Q: What does HSE06 give for ScIn2AlN4 (R-3m)?
A: The calculated E_gap is 2.92 eV.

Q: What does DD-RSH-CAM give for ordered Ga0.25Al0.75N (P-43m) (external pressure of 5 GPa)?
A: The calculated E_gap is 5.46 eV.
Experiment gives Ga0.25Al0.75N (alloy, wurtzite, P63mc) a band gap of 5.25 eV (film, 300 K, deep-UV photoluminescence).

Task: estimate the evGW0@r2SCAN result for KInC2O6 (R-3) (under biaxial strain of -0.8% in the (0001) plane).
Answer: calculated E_gap 6.87 eV

Q: What does MS0 give for Pt3TeSSe4 (P3m1) (-1% biaxial strain in the (0001) plane)?
A: The calculated E_gap is 0.00 eV.

Q: What does revM06 give for ordered KSe0.5S0.5 (P63mc)?
A: The calculated E_gap is 3.82 eV.

Q: What does r2SCAN give for Ba2AgAuSb2 (P-6m2)?
A: The calculated E_gap is 0.00 eV.

Q: What does HSE06 give for scandium niobate (C2/m) (under biaxial strain of +1.6% in the (001) plane)?
A: The calculated E_gap is 4.82 eV.
In the lab, ScNbO4 (P2/c) shows an optical gap of 4.8 eV (from a fit with excitons, not a Tauc plot, at room temperature, by diffuse reflectance, on a powder).

Q: What does MN15-L give for BaSrPb4Te6 (C2/m) (ε_[010] = -3.6%, uniaxial)?
A: The calculated E_gap is 1.48 eV.

Q: What does LDA give for CuSc2O (R3m)?
A: The calculated E_gap is 0.00 eV.

Q: What does SCAN give for HfZrMoGa (P4mm)?
A: The calculated E_gap is 0.00 eV.

Task: estimate the vdW-DF-cx result for Au2B (Pnnm).
Answer: calculated E_gap 0.00 eV

Task: estimate the HSE12s result for AgO2F6 (P-1) (external pressure of 1 GPa).
Answer: calculated E_gap 3.27 eV

Task: estimate the HSEsol result for VMoN (Imma).
Answer: calculated E_gap 0.00 eV

Task: estimate the GW (G0W0 from r2SCAN) result for AuC2N3 (Cmcm).
Answer: calculated E_gap 3.44 eV

Task: estimate the HSE06 result for yttrium oxybromide (P4/nmm) (in the LaOBr lattice).
Answer: calculated E_gap 4.89 eV

Task: estimate the PBEsol result for Ga2BP3 (Cmc21) (+1.5% uniaxial deformation along [010], cell otherwise fixed).
Answer: calculated E_gap 0.90 eV

Task: estimate the HSE06 result for Zr4C2SbP (P-6m2).
Answer: calculated E_gap 0.00 eV

Q: What does LDA give for Ti2Pt2GeSi (R3m)?
A: The calculated E_gap is 0.86 eV.

Task: estimate the WC result for LiNbCu4 (F-43m).
Answer: calculated E_gap 0.00 eV

Q: What does HSE12 give for HgMg3STe3 (P3m1)?
A: The calculated E_gap is 1.64 eV.

Q: What does HSE06 give for CuAgZnSiSTe3 (P1) (under biaxial strain of +0.8% in the (001) plane)?
A: The calculated E_gap is 1.12 eV.

Task: estimate the r2SCAN+rVV10 result for Ru3Ir2Ag (P3m1).
Answer: calculated E_gap 0.00 eV

Task: estimate the WC result for NbRu2Pt (C2/m).
Answer: calculated E_gap 0.00 eV

Task: estimate the LDA result for MoTeS4 (P2/m) (under biaxial strain of +1% in the (100) plane).
Answer: calculated E_gap 0.00 eV

Q: What does r2SCAN+rVV10 give for TiPt2In (Fm-3m)?
A: The calculated E_gap is 0.00 eV.

Task: estimate the HSE06 result for CdZn5SSe5 (Cm) (+1.2% shear deformation between [001] and [010]).
Answer: calculated E_gap 2.38 eV

Q: What does TASK give for Na3AsSe4 (I-43m) (in the Na3PSe4 lattice)?
A: The calculated E_gap is 1.50 eV.

Q: What does HSE06 give for CdBi4Sb4Se (R3m) (remark: doubtful)?
A: The calculated E_gap is 0.34 eV.

Q: What does HSE06 give for Lu4O4H3F (Pm)?
A: The calculated E_gap is 4.46 eV.

Task: estimate the HISS+SOC result for MgZn2O3 (P-4m2).
Answer: calculated E_gap 3.87 eV
As measured, MgZn2O3 (alloy, P63mc) has a band gap of 3.99 eV (film, optical transmission).

Q: What does PBEsol+DMFT give for HfFeIrZn (F-43m)?
A: The calculated E_gap is 0.00 eV.

Q: What does HSE06 give for IrPt4Al5 (P4/m)?
A: The calculated E_gap is 0.00 eV.